Calculated properties

r2SCAN with the gap of HSE06, with independent particles predicts that La6OsO12 (R-3, rhombohedral) has a film's extinction coefficient k at 248 nm of 0.39 and a film's refractive index n at 248 nm of 1.89. r²SCAN gives the (33-1) surface of CaBe2Se3 (Cc) a surface energy of 0.41 J/m2. r2SCAN+rVV10, at 300 K with vibrations gives RbGeH (P21/m, monoclinic) a volume at 300 K with vibrations by r2SCAN of 25.42 Å³ per atom. r²SCAN predicts that CaGd2Te4 (P2/m, monoclinic) (remark: without scattering by spins) has a lattice thermal conductivity along a at 300 K by the Boltzmann equation in r2SCAN of 2.71 W/(m K), a lattice thermal conductivity along b at 300 K by the Boltzmann equation in r2SCAN of 3.51 W/(m K), a lattice thermal conductivity along c at 300 K by the Boltzmann equation in r2SCAN of 2.01 W/(m K), a mean lattice thermal conductivity with one isotope of each element at 300 K by the Boltzmann equation in r2SCAN of 2.69 W/(m K) and a lattice thermal conductivity in its best direction at 300 K by the Boltzmann equation in r2SCAN of 3.51 W/(m K). r²SCAN gives Ba2YbSbO6 (Fm-3m, cubic) (remark: the magnetic order is undecided) a largest atomic moment of 0.94 μB, a magnetisation of 0.00 T and a lead of parallel spins over the best other order of -1 meV per magnetic atom. r²SCAN predicts that Ti2AlC MAX phase (P63/mmc, hexagonal) has a phonon-limited resistivity at 300 K along the best direction in r2SCAN, with any correction for spin-orbit coupling of 8.37 μΩ cm. r²SCAN gives the (321) face of trinickel silicide (Pm-3n, cubic) (no spin) a surface energy of 1.55 J/m2. PET-MAD corrected by r2SCAN predicts that MgSi23 (Pm-3n) (temperature: 1200) has a difference between the largest and the smallest expansion along the cell's axes, from 300 K to 1200 K, in dynamics under a potential corrected by DFT of 0.0 10⁻⁶/K. r²SCAN predicts that the (130) face of La3CSb (Cmcm, orthorhombic) has a work function of 2.85 eV. GW (G₀W₀@r2SCAN) predicts that K2PdO2 (Immm, orthorhombic) (start: r²SCAN) has a calculated band gap of 3.68 eV. r²SCAN predicts that Cu2HgSiTe2Se2 (Fmm2, orthorhombic) (remark: with spin-orbit coupling) has an energy above competing phases of 43 meV/atom. r²SCAN gives tetragonal spinel Cu2GeO4 a shear modulus of 55 GPa and a Young's modulus of 142 GPa. r2SCAN+U gives 4H-BaMnO3 (P63/mmc) a shear modulus of 83 GPa and a Young's modulus of 206 GPa. linear response in r2SCAN predicts that Y4NiS3 (P2/c, monoclinic) has an electron-phonon coupling λ of 0.28. r2SCAN+rVV10 gives the (10-1) surface of SnSe3 (P21/m) a work function of 4.19 eV. r2SCAN+U gives double perovskite LiLa2NbO6 a share of the heat-carrying phonons' scattering that is by four-phonon collisions at 300 K by the Boltzmann equation in r2SCAN+U of 8.0 % and a rise in the lattice thermal conductivity in r2SCAN+U at 300 K with one isotope of each element of 0.11 %. HSE06 gives Al6IrO12 (R-3) (temperature: 300) a share of the heat-carrying phonons' scattering that is by four-phonon collisions at 300 K by the Boltzmann equation in HSE06 of 2.9 % and a free path beyond which half of the heat is carried at 300 K by the Boltzmann equation in HSE06 of 43.5 nm. r²SCAN gives Ce2Sb (I4/mmm, tetragonal) a largest atomic moment of 1.27 μB, a magnetisation of 0.40 T, a size of the spin polarisation at Fermi level of 34 % and a lead of parallel spins over the best other order of 4 meV per magnetic atom. HSE06 predicts that Sr6Nb2O11 (P1, triclinic) has an electronic permittivity of 3.56, a lowest optical vibration at Γ of 46 cm⁻¹ and a highest vibration at Γ, with the longitudinal shift of 802 cm⁻¹. r²SCAN predicts that Ni2PdSe2 (I4/mmm, tetragonal) has a volume of 15.7 Å³/atom. anisotropic Eliashberg theory in r2SCAN gives AuAs2 (Pa-3, cubic) a superconducting temperature by anisotropic Eliashberg theory in r2SCAN of 0.2 K. When LaCuO2 (R-3m) is measured, the volume is 18.10 Å³/atom (diffraction). r2SCAN+rVV10 predicts that delafossite LaCuO2 (R-3m, rhombohedral) has a volume of 17.9 Å³/atom. r2SCAN+rVV10 predicts that Cd5OS4 (I-4m2) has a shear modulus of 15 GPa and a Young's modulus of 42 GPa. r²SCAN gives MgNiIr (Imma, orthorhombic) (remark: the magnetic order is undecided) a net moment of 0.02 μB/atom. r2SCAN+U with independent particles and r2SCAN+U's gap, where absorption reaches 1 per μm predicts that calcite-type FeBO3 (R-3c) (gap: own, wavelength: 1150, thickness: 200) has a photon energy at which absorption reaches 1 per μm of 2.71 eV. Eliashberg theory (on r2SCAN's linear response, with PBEsol's spin-orbit correction) gives SrAu3Al4 (P4/mmm, tetragonal) a Sommerfeld coefficient γ in r2SCAN, with any correction for spin-orbit coupling of 9.70 mJ/(mol K²), a superconducting temperature by anisotropic Eliashberg theory in r2SCAN, with any correction for spin-orbit coupling of 0.1 K, an electron-phonon coupling λ of 0.38, a superconducting temperature by isotropic Eliashberg theory of 0.1 K, a London penetration depth without defects in r2SCAN, with any correction for spin-orbit coupling of 42 nm and a coherence length without defects in r2SCAN, with any correction for spin-orbit coupling of 5888 nm. G₀W₀@r2SCAN (with r2SCAN's spin-orbit coupling added) predicts that YTa3O9 (P21/m, monoclinic) has a calculated least direct gap by G0W0 with spin-orbit coupling of 5.33 eV and a calculated excess of the least direct gap over the band gap by G0W0 with spin-orbit coupling of 0.12 eV. r2SCAN+rVV10 gives the (010) face of TlHClF (Ima2, orthorhombic) a surface energy of 0.26 J/m2. Meep, on r2SCAN predicts that 1T-titanium(IV) selenide (P-3m1, trigonal) has a wire-grid extinction ratio at 248 nm of 25.0 dB and a wire-grid transmittance at 248 nm of 46 %. r²SCAN gives the (010) face of V3C (Cmcm, orthorhombic) a surface energy of 2.60 J/m2. HSE06 predicts that Li5InS4 (Pmmn, orthorhombic) has a calculated least direct gap of 4.01 eV. r²SCAN gives CuMg3O4 (I4/mcm, tetragonal) an energy of formation of -2.40 eV/atom.